DFT results

Formula, Space group, Method, Volume [Å^3/atom], experiment
Mg₁₈Hg₁₇GaS₃₆, C2, r2SCANh, 24.1, -
NaAlTe₂, I-42d, r2SCAN+rVV10, 33.0, -
CdSbI, Cmcm, rev-vdW-DF2, 38.9, -
epsilon-vanadium oxyphosphate, Cc, r²SCAN, 11.7, VO(PO4) (Pnma): volume 11.87 Å³/atom (diffraction)